Computed values

CHGNet 0.3.0 (machine-learned potential) run on Ti2InC (P63/mmc), at 3 GPa (remark: without LO-TO splitting) finished: maximum zone-center phonon frequency (no LO-TO splitting) = 456 1/cm
MACE-MPA-0+D3(BJ) (machine-learned potential) run on KLaSn2O6 (P4/mmm, tetragonal) (remark: without LO-TO splitting) finished: maximum zone-center phonon frequency (no LO-TO splitting) = 737 1/cm
PBE+D4 run on P (Cmce), +1.6% biaxial strain in the (010) plane (remark: without LO-TO splitting) finished: maximum zone-center phonon frequency (no LO-TO splitting) = 450 1/cm [measured: unstrained P (orthorhombic A17 black phosphorus, Cmce): highest zone-centre phonon = 467 cm⁻¹ (Raman)]
PBE+D3(BJ) run on wurtzite CdSe (P63mc) (remark: without LO-TO splitting) finished: maximum zone-center phonon frequency (no LO-TO splitting) = 186 1/cm
PET-OMat-S (machine-learned potential) run on Nd2Zn3Tl3 (Pmmm, orthorhombic) (remark: without LO-TO splitting) finished: maximum zone-center phonon frequency (no LO-TO splitting) = 123 1/cm
MACE-MPA-0 (machine-learned potential) run on ScNbNi2 (Pm) (remark: without LO-TO splitting) finished: maximum zone-center phonon frequency (no LO-TO splitting) = 207 1/cm
DFT (r2SCAN) run on spinel MnIn2O4, +1.5% biaxial strain in the (001) plane (remark: without LO-TO splitting) finished: maximum zone-center phonon frequency (no LO-TO splitting) = 572 1/cm
SevenNet-l3i5 (machine-learned potential) run on Hf4VCN4 (R3m, rhombohedral) (remark: without LO-TO splitting) finished: maximum zone-center phonon frequency (no LO-TO splitting) = 619 1/cm
MACE-MPA-0 (machine-learned potential) run on YPtSn2 (P4/mmm, tetragonal) (remark: without LO-TO splitting) finished: maximum zone-center phonon frequency (no LO-TO splitting) = 183 1/cm
PET-MAD-S 1.6 (machine-learned potential) run on AuAgZn2 (Fm-3m) (remark: without LO-TO splitting) finished: maximum zone-center phonon frequency (no LO-TO splitting) = 145 1/cm
DFT-PBEsol run on BaSrTi2O6 (Cm), +1.5% biaxial strain in the (001) plane (remark: without LO-TO splitting) finished: maximum zone-center phonon frequency (no LO-TO splitting) = 730 1/cm
DFT-PBE run on rutile SnO2 (P42/mnm), +2% biaxial strain in the (001) plane, other dimensions held (remark: without LO-TO splitting) finished: maximum zone-center phonon frequency (no LO-TO splitting) = 661 1/cm [measured: unstrained SnO2 (rutile, P42/mnm): highest zone-centre phonon = 777 cm⁻¹ (single crystal, B2g mode)]
DFT-PBE run on TiNbMoAl (F-43m) (remark: without LO-TO splitting) finished: maximum zone-center phonon frequency (no LO-TO splitting) = 321 1/cm
MACE-MPA-0 (machine-learned potential) run on PbTiO2Se (P4/mmm) (remark: without LO-TO splitting) finished: maximum zone-center phonon frequency (no LO-TO splitting) = 340 1/cm
DFT-PBE run on HfZr2SiO8 (I-4) (remark: without LO-TO splitting) finished: maximum zone-center phonon frequency (no LO-TO splitting) = 815 1/cm
MACE-MPA-0+D3(BJ) (machine-learned potential) run on SbBN2 (R3) (remark: without LO-TO splitting) finished: maximum zone-center phonon frequency (no LO-TO splitting) = 1071 1/cm